At the r2SCAN level, Fe3Ni2 [#123] shows a volume of 11 Å³ per atom.
At the rVV10 level, C2H4N2NiSe4 [#14] (on the lattice of C2H4N2NiS4) shows a mean distance to the nearest neighbour of 1.433 Å and a mean distance from the Se site to its first shell of neighbours of 1.889 Å.
At the rev-vdW-DF2 level, PtSn2Nb2S10 [#164] shows a volume of 21 Å³ per atom.
At the PBEsol level, delta-WN [P-6m2] shows a volume of 10 Å³ per atom. As measured, it has a volume of 10.23 Å³/atom (diffraction).
According to MS1, YMnCuSb2 [I-4m2] (remark: not the ground state) has a magnetic moment of 0.7 μB per atom.
At the HSE06 level, HfPd6Al [Amm2] shows a density of states within about 0.4 eV of the Fermi level of 0.235 states/eV per atom.
According to HSE06, SnGe11 [C222] (-1.5% biaxial strain in the (010) plane, other dimensions held) has a calculated band gap of 0.6 eV.
At the r2SCAN level, La2Sb4O8BrCl [I4/mmm] shows a formation energy of -2.2 eV per atom.
According to PBEsol+DMFT, Fe7InN2 [#225] (-0.75% biaxial strain in the (001) plane) has a largest lasting moment of a d shell in the paramagnet of 2.664 μB and a largest instantaneous moment of a d shell of 2.854 μB.
According to r2SCAN+D3(BJ), BiAs5S2Te7 [#8] has a hole mass (harmonic mean over directions) of 0.306 m_e.
According to PET-OMat-S (machine-learned potential), MgZn3Se3Te [Amm2] (remark: without LO-TO splitting) has a highest zone-center phonon of 272 cm⁻¹.
At the SevenNet-0+D3(BJ) (machine-learned potential) level, SiO2 (silica) [#14] (-3% biaxial strain in the (001) plane, other dimensions held) (remark: doubtful) shows an energy relative to the unstrained cell of 5.527 meV/atom and a mean in-plane stress, positive in tension of -2.031 GPa.
At the AM05 level, CsCdCoH6 [#149] (at 6 GPa) shows a volume of 12 Å³ per atom.
According to HSE06, CuTa2Sb3 [#115] has a calculated band gap of 0.0 eV.
At the LDA level, C4F6 [#166] (at 3 GPa) shows a volume of 11 Å³ per atom.
According to PBEsol, Ir8Ni [#139] has a reflectance at 589 nm of 76.76 %, a refractive index at 589 nm of 2.824 and a refractive index at 193 nm of 0.940.